hybrid DFT (HSE06) gives VNi$_{36}$Zn$_{3}$O$_{40}$ (P$\bar{1}$) a mean atomic volume of 9.2 Å^3/atom.
r²SCAN+U+rVV10 gives huebnerite MnWO4 a bulk modulus K of 145 GPa. Experimentally, it has a bulk modulus of 131 GPa (single crystal, high-pressure single-crystal diffraction of Macavei and Schulz).
r²SCAN+rVV10 predicts that BeMgSe$_{2}$ (I$\bar{4}$2d) has a mean atomic volume of 21.1 Å^3/atom.
r²SCAN+rVV10 gives Ho3SnSe2 (Immm) (remark: 4f moments left out) a net spin moment of 0.00 μ_B/atom.
DFT (r2SCAN) gives the P$_{\mathrm{i}}$ defect in Ta$_{2}$Zr$_{3}$C$_{5}$ (R$\bar{3}$m) (remark: with one C atom pushed out of its site) an E$_{b}$ of one added P atom of -4.33 eV and a volume change on inserting one P atom of 15.5 Å³.
HSE06, as a correction to r²SCAN+rVV10 predicts that BeHg$_{3}$Se$_{4}$ (001) (I$\bar{4}$2m) has a HSE06-calculated ionization energy (IE) of 5.57 eV and an electron affinity χ of the lowest-energy surface calculated with HSE06 of 4.69 eV.
r²SCAN+rVV10 predicts that AgIn4AlSe8 (P-42m) has a donor level depth E$_{C}$ − E$_{D}$ (hydrogenic model) of 19.9 meV, a hydrogenic donor radius of 34.2 Å and an ε$_{static}$ (point-charge screening) of 10.6.
r²SCAN+rVV10 predicts that LiGeSbSe$_{3}$ (P2$_{1}$/c) has a bulk modulus K of 27 GPa.
r²SCAN+rVV10 predicts that SnSr$_{2}$Se$_{4}$ (Ama2) has a mean atomic volume of 30.2 Å^3/atom.
r²SCAN+rVV10 predicts that ZnIO$_{4}$H (Cc) has a depth of the in-gap state of the self-trapped hole of 1.70 eV and a hole self-trapping energy of 0.619 eV.
DFT (r2SCAN) predicts that the (100) surface of FeZn (P4/mmm) has an E$_{surf}$ of 1.97 J m-2.
DFT (r2SCAN) gives Ga$_{2}$Rh$_{2}$Sr (Fddd) a bulk modulus K of 87 GPa.
DFT (r2SCAN) predicts that Zn$_{5}$Rh$_{8}$B$_{4}$ (130) (Cmmm) has an E$_{surf}$ of 1.90 J m-2.
hybrid DFT (HSE06) predicts that V$_{4}$CaBaN$_{8}$ (P$\bar{3}$1m) has a theoretical E$_{g}$^dir of 2.38 eV.
DFT (r2SCAN) gives W$_{2}$TaSi$_{6}$ (C222) a shear modulus G of 169 GPa and a Young's modulus of elasticity of 404 GPa.
hybrid DFT (HSE06) predicts that SmNb2N4 (Cmcm) (remark: 4f levels left out) has a theoretical band-gap energy of 0.00 eV.